DFT results

DFT (LDA) gives a two-dimensional (2D) nanosheet of TaMo3S8 (remark: doubtful: it includes the strain energy of another functional's geometry) an energy of mixing from MoS2 and TaS2 as such sheets of 21.36 meV/atom.

DFT-PBEsol predicts that the point defect Fe_Zn (site 2 of 3) in ordered Mg0.25Zn0.75O [P3m1] (1 in 12) (remark: doubtful: the moment doesn't fit the electron count, so bands are partly filled on this k-mesh) has a net spin moment of the cell of 4.389 μB and a largest spin moment on one atom of 3.647 μB.

MACE-MPA-0 (machine-learned potential) gives Si2COS [Cc] a volume of 16 Å³ per atom.

DFT-PBEsol predicts that the neutral point defect V_C in HfZrCN [P3m1] (36-atom cell) has a mean outward shift of the defect site's first shell of neighbours of 0.095 Å and a largest shift of a host atom of 0.159 Å.

DFT (LDA) gives In3Ga4AlSe8 [P3m1] a calculated widest gap near the Fermi level of 0.429 eV and a calculated gap between filled and empty levels of 0.429 eV.

DFT-PBE predicts that the (0001) surface of FeCo2 [P-3m1] (6.2 Å film) has a work function of 4.9 eV.

DFT-PBEsol predicts that a two-dimensional (2D) nanosheet of scacchite (manganese(II) chloride) (2 layers) (remark: not the ground state) has an ionization potential of 6.2 eV.

optB86b-vdW gives the neutral point defect B_i in Na2Au2PbGe [Cm] (24-atom cell) a density of states within about 0.4 eV of the Fermi level of 0.268 states/eV per atom.

PBE0@PBE predicts that B1 magnesium oxide has a calculated widest gap near the Fermi level of 7.583 eV and a calculated gap between filled and empty levels of 7.583 eV. In the lab, it shows a band gap of 7.8 eV (magnesia).

DFT (LDA) gives a (010) film of TiSi2 (about 8 Å thick, with Ge for the outermost Si) a density of states within about 0.2 eV of the Fermi level of 0.575 states/eV per atom.

DFT-PBE predicts that the (0 0 1) facet of zirconium diarsenide (ZrAs2) [Pnma] (13.7 Å film) (remark: doubtful) has a density of states within about 0.2 eV of the Fermi level of 0.096 states/eV per atom.

DFT (LDA) predicts that the neutral point defect V_Nb in ordered Ta0.5Nb0.5C [P-6m2] (32-atom cell) has a mean outward shift of the defect site's first shell of neighbours of 0.036 Å and a largest shift of a host atom of 0.100 Å.

DFT-r2SCAN predicts that the neutral point defect H_i in Sn2GeSi3N8 [Pm] (28-atom cell, from the pure elements) has a defect formation energy of 0.5 eV.

DFT-PBE gives the (001) surface of Ga2PAs [C2/m] (13.6 Å film) a surface energy of 0.9 J/m².

DFT-PBEsol gives the point defect Fe_Ga in chalcopyrite In0.5Ga0.5P (1 in 8) (remark: doubtful: the moment doesn't fit the electron count, so bands are partly filled on this k-mesh) a calculated gap between filled and empty levels of 0.000 eV.

SevenNet-l3i5 (machine-learned potential) gives the (110) surface of InAlP2 [Pmc21] (10.4 Å film) a surface energy of 0.7 J/m².

DFT-r2SCAN predicts that rock-salt ScS [Fm-3m] has a density of states within about 0.2 eV of the Fermi level of 0.488 states/eV per atom and a mean Fermi velocity of 7.807 10⁵ m/s.

PBE+D3(BJ) gives the neutral point defect V_S (site 7 of 7) in ordered WS1.75Te0.25 [P3m1] (36-atom cell) a mean outward shift of the defect site's first shell of neighbours of -0.033 Å and a largest shift of a host atom of 0.039 Å.

DFT-PBEsol gives Ti2CN [P4/mmm] (remark: doubtful: it includes the strain energy of another functional's geometry) an energy of formation of -1.5 eV per atom.

DFT (LDA) predicts that ScCu2InO4 [P-3m1] (remark: doubtful) has a mean electronic relative permittivity of 5.738.

DFT-r2SCAN gives InVO3 [Pnma] a net moment of 0.4 μB per atom.

DFT-PBE gives the point defect Cu_Mg in alpha-magnesium sulfate (16.7% Cu) a lattice constant a of 5.241 Å, a lattice constant b of 7.984 Å, a lattice constant c of 6.626 Å, a mean distance from the doped site to its 6 nearest neighbours of 2.164 Å and a change in volume per atom of 0.600 %.

PBE+U gives the (1 0 0) facet of rutile titanium dioxide [P42/mnm] (9.2 Å film) an electron affinity of 4.8 eV. Measurements on TiO2 (rutile, P42/mnm) find an electron affinity of 3.9 eV (approximate).

WC predicts that the (010) surface of SnGe5 [Imm2] (6.2 Å film, hydrogen-capped) has an electron affinity of 3.6 eV.

DFT-PBEsol predicts that the (001) surface of rock-salt YAs [Fm-3m] (17.2 Å film) has a surface energy of 0.8 J/m².

SevenNet-0 (machine-learned potential) predicts that potassium oxide (K2O) [P-3] has a volume of 22 Å³ per atom. Measurements on K2O (Fm-3m) find a volume of 22.22 Å³/atom (diffraction).

SevenNet-0 (machine-learned potential) predicts that HfZrSi2O8 [C222] has an energy of formation of -2.8 eV per atom.

DFT-r2SCAN gives the neutral point defect V_N (site 1 of 6) in InAl2N3 [P3m1] (36-atom cell) (remark: doubtful) a net spin moment of the cell of 0.125 μB and a largest spin moment on one atom of 0.020 μB.

SevenNet-0 (machine-learned potential) predicts that the neutral point defect V_C (next to 4 Nb and 2 Ta) in TaNbC [P2/m] (24-atom cell, from the pure elements) has a defect formation energy of 1.7 eV.

DFT-PBE predicts that the neutral point defect Li_i in silicon carbide (SiC) [I-4m2] (under +1% of biaxial strain in the (001) plane, 32-atom cell, Si-rich) has a defect formation energy of 1.7 eV.

PBE+D3(BJ) gives a two-dimensional (2D) nanosheet of ordered GaSe0.5S0.5 [R3m] (2 layers) (remark: doubtful) an electron affinity of 3.8 eV.

PBE+D3(BJ) gives a two-dimensional (2D) nanosheet of Ga3Te2Se [Cm] (1 layer) a mean distance to the nearest neighbour of 2.521 Å, a height between the outermost atoms of 5.548 Å, a lattice constant a of 4.002 Å and a lattice constant b of 23.04 Å.